- VWPd$_{2}$ in Cmmm, #65: HISS+SOC calculated band gap 0.0 eV
- Na4BaP2 in R-3m, on the lattice of Na4BaAs2: GW (G₀W₀@HSE06) calculated band gap 1.5 eV
- Sn$_{2}$Ge$_{7}$CSi$_{2}$ in P1, #1: PBEsol calculated band gap 0.0 eV
- Na$_{3}$BiSe$_{4}$ in I$\bar{4}$2m, #121: DSH calculated band gap 2.5 eV
- Zn$_{2}$LaSi$_{2}$ in P4/mmm, #123: HSE06 calculated band gap 0.0 eV
- K$_{2}$GeCl$_{6}$ in I4/m, #87: HISS+SOC calculated band gap 3.9 eV
- Sc3AuGa3Si2 in P-62m: HSE06 calculated band gap 0.0 eV
- ordered Mg$_{0.25}$Hg$_{0.375}$Zn$_{0.375}$Te in P3m1, #156: LDA (remark: doubtful: the gap is so narrow that the bands may be crossed or inverted) calculated band gap 0.0 eV
- chalcopyrite copper indium disulfide: mBJ calculated band gap 0.7 eV; vs measured: band gap = 1.55 eV (chalcopyrite, direct)
- Mg$_{2}$Sc$_{2}$Ag$_{3}$Zn in P$\bar{4}$m2, #115: HSE06 calculated band gap 0.0 eV
- dipotassium hexafluorostannate in P$\bar{3}$1m, #162: DD-r2SCANH calculated band gap 12.3 eV
- Lu$_{2}$Al$_{2}$GaN$_{5}$ in R$\bar{3}$m, #166, -3.6% uniaxial strain along [1-100], other dimensions held: r2SCAN calculated band gap 1.2 eV
- strontium monotelluride in R3m, #160: HSE06 calculated band gap 2.6 eV; vs measured: SrTe (Fm-3m): smallest direct gap = 3.6 eV (optical spectroscopy)
- cubic yttrium oxide fluoride in F$\bar{4}$3m, #216: HSE06 calculated band gap 7.5 eV; vs measured: YOF (R-3m): band gap = 7.2 eV (powder)
- Al4SiC4 in P63mc, +0.75% uniaxial strain along [11-20]: LC-ωPBE calculated band gap 6.7 eV; vs measured: unstrained Al4SiC4 (hexagonal wurtzite-type Al4SiC4, P63mc): band gap = 2.5 eV (phase modulated spectroscopic ellipsometry)
- ordered Ba$_{0.5}$Sr$_{1.5}$ZnAsSb in Pm, #6: HSE06 calculated band gap 1.0 eV
- Mg$_{5}$C in R$\bar{3}$m, #166: r2SCAN+D3(BJ) calculated band gap 0.0 eV
- ordered Ga$_{0.5}$Al$_{0.5}$N in P3m1, #156, +2.4% biaxial strain in the (10-10) plane: HSE06 calculated band gap 3.7 eV
- MgGaAlO$_{4}$ in R3m, #160, on the lattice of MgInAlO4: HSE06 calculated band gap 3.9 eV
- Ni$_{6}$GeAs in P4/mmm, #123: HSE06 calculated band gap 0.0 eV
- Na$_{2}$LiSbS$_{4}$ in P$\bar{4}$2m, #111: HSE06 calculated band gap 4.0 eV
- Mg2Nb2S7 in C2/m: r2SCAN calculated band gap 0.8 eV
- BeZnS$_{2}$ in Pmn2$_{1}$, #31: PBEsol calculated band gap 2.7 eV
- Pt2CuSi in P4/mmm, on the lattice of Rh2CuSi: rSCAN calculated band gap 0.0 eV